First-principles data

[LDA] Cd2OTe in P3m1, at 2 GPa: calculated Eg = 0.00 eV
[HSE06] diamond-cubic Ge: calculated Eg = 0.30 eV
[WC] SnWSe4, sheet: calculated Eg = 0.00 eV
[HSE06] orthorhombic perovskite RbNbO3: calculated Eg = 3.50 eV
[GW (G0W0@PBE)] CdZnSeTe in R3m: calculated Eg = 1.52 eV
[HSE06+D3(BJ)] La2TaSbO8 in Cm: calculated Eg = 4.86 eV
[PBE] AgLiSb2F12 in R-3m: calculated Eg = 1.83 eV
[PBEsol] In3Ga2SbN6 in P3m1: calculated Eg = 0.00 eV
[HSE06] WSTe in P-3m1: calculated Eg = 0.64 eV
[LDA] MgZn3O4 in C2/m: calculated Eg = 1.76 eV [expt.: MgZn3O4 (alloy, P63mc): band gap = 3.83 eV (film, optical absorption)]
[RPBE] CoPd in P4/mmm: calculated Eg = 0.00 eV [expt.: Pd0.5Co0.5 (alloy): band gap = 0 eV (metallic, no gap)]
[PBE+D3(BJ)] CuAu-ordered GaAlN2 in P-4m2, at 12 GPa: calculated Eg = 3.35 eV
[r²SCAN+rVV10] Ba2SrTi3O9 in P-3m1: calculated Eg = 2.20 eV
[vdW-DF-C09] ZnS in P63mc: calculated Eg = 2.40 eV [expt.: ZnS (sphalerite, F-43m): band gap = 3.54 eV (298 K)]
[HSE06@PBE] TlGaSeTe in Fmmm: calculated Eg = 0.85 eV
[PBEsol0] zinc-blende GaSb: calculated Eg = 0.83 eV [expt.: band gap = 0.73 eV (298 K)]
[HSE06@PBE] Hf3SnO8 in P2/m: calculated Eg = 4.99 eV
[PBEsol] GeSiO4 in F-43m, under 1.5 GPa: calculated Eg = 4.40 eV
[WC] LaH2F in P6/mmm, uniaxial ε_[11-20] = -3%, ε⊥ = 0: calculated Eg = 2.17 eV
[PBE0@PBE] Ge3N4 in I-43d: calculated Eg = 3.70 eV
[HSE06@PBE] hexagonal MoTe2, (0001) biaxial strain, ε = +1%: calculated Eg = 1.04 eV [expt.: unstrained MoTe2 (2H (alpha), P63/mmc): band gap = 0.96 eV (77 K, scanning tunneling spectroscopy)]
[HSE06@PBE] WSeTe in P-3m1: calculated Eg = 0.98 eV
[PBE+rVV10L] Cu3GeO4 in Cm, under 3 GPa: calculated Eg = 0.00 eV
[PBE0@PBE] SrAl2HfO6 in R32, under 12 GPa: calculated Eg = 6.57 eV
[PBE] cubic CsCaBr3: calculated Eg = 4.40 eV
[r²SCAN+rVV10] TiPtS2Se2 in P2/m: calculated Eg = 0.28 eV
[GW (G0W0@PBEsol)] ScBiAl2O6 in P-3m1: calculated Eg = 2.94 eV
[LDA (VWN)] InGaAlAs3 in P3m1 (remark: doubtful: the gap is so narrow that the bands may be crossed or inverted): calculated Eg = 0.04 eV
[PBEsol] H4CoO2Cl2 in C2/m: calculated Eg = 0.19 eV
[SCAN] PbCuH4 in P4/mmm, on the lattice of PbCdH4: calculated Eg = 0.00 eV
[optB88-vdW] TaWMoN3 in R3, (0001) biaxial strain, ε = +0.75%: calculated Eg = 0.00 eV
[HSEsol] Y2ZrSiO7 in Cm: calculated Eg = 6.14 eV